We ran r2SCAN on Al5P2As3 (space group Imm2) and found that its atomic volume is 21.9 Å3/atom.
When NiPt₅Ge₃ (space group Amm2, No. 38) is calculated with r2SCAN, the atomic volume is 14.9 Å3/atom.
Experiment gives Bi2NdLi3 (P-3m1) a volume of 23.26 Å³/atom (200 K, diffraction). We ran r2SCAN on Bi₂NdLi₃ (space group P3̄m1, No. 164) and found that its atomic volume is 24.1 Å3/atom.
When InCu₂Rh (space group I4̄m2, No. 119) is calculated with PBEsol, the atomic volume is 14.0 Å3/atom.
We ran MACE-MPA-0 (machine-learned potential) on In₃Au₄Sb₃ (space group P3m1, No. 156) and found that its atomic volume is 25.1 Å3/atom.
When Ir₂HfSc (space group Cmmm, No. 65) is calculated with PET-OMat-S (machine-learned potential), the atomic volume is 17.3 Å3/atom.
When Cd6S2Se3Te (space group P31m) is calculated with HSE06, the atomic volume is 28.7 Å3/atom.
We ran mBEEF on AlPbPt₆ (space group P4/mmm, No. 123) and found that its atomic volume is 15.4 Å3/atom.